Computed values

the (010) Cd1 Mg1 Te3 Zn1 surface in Imm2, #44 (4.5 Å film) was studied in LDA, where its VBM depth below vacuum equals 5.74 eV.
bcc Fe in Im-3m was studied in HSE06, where its calculated Eg equals 0.00 eV. As measured, Fe (Im-3m) has a band gap of 0 eV (a metal, no gap).
Within HSE06, the (110) Ga2 Se1 Si1 surface in I-42d, #122 (10.0 Å film) is found to have a calculated minimum direct band gap of 1.531 eV.
A neutral vacancy on the Zn sublattice (V_Zn) (site 1 of 2) in Bi1 Pd12 Zn3 in P4/mmm, #123 (32-atom cell) was studied in r2SCAN, where its DOS within ~0.4 eV of EF equals 0.740 states/eV per atom.
Co incorporated on the Ni sublattice (Co_Ni) in Ge3 Ni1 Sr1 in I4mm, #107 (1 in 5) was studied in HSE06, where its energy of substitution equals 0.94 eV.
Au2 Cu1 La4 Ru1 in Pmm2, #25 was studied in HSE06, where its E_form equals -0.55 eV/atom.
Cd6 Hg1 Se7 in R3m, #160 was studied in r2SCAN, where its lattice parameter a equals 4.344 Å and its unit-cell edge length c equals 74.39 Å.
A (001) film of Mn4Al3 (about 10 Å thick ({100} on the underlying cubic axes), with Ga for the outermost Al) was studied in PBEsol, where its workfunction equals 4.04 eV.
Co4 Ni1 in C2/m, #12 was studied in rev-vdW-DF2+SOC, where its DOS within ~0.2 eV of EF equals 1.116 states/eV per atom, its maximum site-projected spin moment equals 1.583 μB and its magnitude of the largest atomic orbital magnetic moment equals 0.069 μB.
Within LDA, Ca1 Ge1 Zn1 in P-6m2, #187 is found to have a DOS within ~0.4 eV of EF of 0.280 states/eV per atom.
Neutral Mn on the Ga site (Mn_Ga) in Ga1 Mn1 Mo1 N1 in P-3m1, #164 (32-atom cell) was studied in LDA, where its DOS within ~0.4 eV of EF equals 0.642 states/eV per atom, its spin polarization around the Fermi energy equals -23.49 %, its net μ_spin per cell equals 18.21 μB and its maximum site-projected spin moment equals 3.495 μB.
the (0001) Al4 Cu1 surface in R-3m, #166 (11.1 Å film) was studied in r2SCAN, where its calculated Eg equals 0.00 eV.
A neutral H interstitial in La2ScPdO6 in C2/m (30-atom cell, from the pure elements) was studied in PBEsol, where its formation energy equals -0.44 eV.
Pt5 V3 in Amm2, #38 was studied in r2SCAN, where its E_form equals -0.53 eV/atom.
Within r2SCAN, MgZnO2 in Pmma is found to have a mean atomic volume of 9.5 Å^3/atom.
Within optB88-vdW, Bi incorporated on the Sn sublattice (Bi_Sn) (site 2 of 3) in Ag1 La2 Pt3 Sn4 in P-4m2, #115 (1 in 16) is found to have a DOS within ~0.4 eV of EF of 0.463 states/eV per atom.
The (010) surface of LaCrS3 in Pnma (5.7 Å film) was studied in PBEsol+DMFT, where its largest paramagnetic-state d-shell local moment at long times equals 3.122 μB and its largest instantaneous d-shell moment m_inst equals 3.347 μB.
Within r2SCAN, Fe8 Mn1 Pd1 Pt2 in Pm, #6 (remark: not the ground state) is found to have a DOS within ~0.4 eV of EF of 0.758 states/eV per atom, a spin polarization around the Fermi energy of -60.55 % and a maximum site-projected spin moment of 3.570 μB.
Within mBEEF, the (11-20) Ag1 F6 K1 surface in R-3m, #166 (3.8 Å film) (remark: doubtful: it includes the strain energy of another functional's geometry) is found to have a surface energy per unit area of 0.15 J/m2.
P incorporated on the Ge sublattice (P_Ge) (site 5 of 6) in C1 Ge6 in C2/m, #12 (1 in 24) was studied in PET-OMAD-S (machine-learned potential), where its energy of substitution equals 0.01 eV.
Fe2 In3 Sr1 in Cmcm, #63 was studied in r2SCAN+rVV10 (remark: not the ground state), where its DOS within ~0.4 eV of EF equals 0.613 states/eV per atom, its spin polarization around the Fermi energy equals -42.20 % and its maximum site-projected spin moment equals 2.817 μB.
Within HSE06, a neutral C interstitial (C_i) in nickel carbide in P6322, #182 (24-atom cell, Ni-rich) (remark: doubtful: it includes the strain energy of another functional's geometry) is found to have a formation energy of 0.10 eV.
Ag1 Au2 Ba4 Cu1 O8 in I4/mmm, #139 was studied in LDA, where its DOS within ~0.4 eV of EF equals 0.742 states/eV per atom.
the (110) Ag1 Cu1 In1 Sc1 surface in F-43m, #216 (13.8 Å film) was studied in HSE06 (remark: doubtful: it includes the strain energy of another functional's geometry), where its surface energy per unit area equals 1.26 J/m2.
indium vanadate-I was studied in GW (G₀W₀@r2SCAN), where its calculated largest Eg near the Fermi energy equals 5.211 eV and its calculated E_gap (HOMO-LUMO) equals 5.211 eV.
Within HSE06, the (010) Mg2 Se3 Te1 Zn2 surface in Cm, #8 (8.3 Å film) is found to have a VBM depth below vacuum of 6.43 eV.
Within r2SCAN, the (10-10) As1 Ca1 surface in P-62m, #189 (18.0 Å film) is found to have a workfunction of 3.15 eV.
Within PBEsol, the (100) surface of CdHgSSe in Pmn21 (10.6 Å film) is found to have an E_vac − E_CBM of 4.64 eV.
Within PBEsol, Fe1 Ir2 Rh1 in I4/mmm, #139 is found to have a lowest zone-centre optic mode frequency (negative when imaginary) of 143.7 cm-1.
The (101) surface of La2Pd2Ge in P4/mbm (10.6 Å film) was studied in rev-vdW-DF2, where its workfunction equals 3.28 eV.
the (11-20) In1 N1 Zr2 surface in R-3m, #166 (8.1 Å film) was studied in r2SCAN, where its mean nearest-neighbor separation equals 2.403 Å, its extent of the slab's atomic coordinates along the surface normal equals 6.724 Å and its minimum nearest-neighbour distance equals 2.111 Å.
Within LDA, Br incorporated on the Se sublattice (Br_Se) (site 2 of 4) in Se2 Te2 Ti3 in Pm, #6 (12.5% Br) is found to have a DOS within ~0.4 eV of EF of 0.611 states/eV per atom.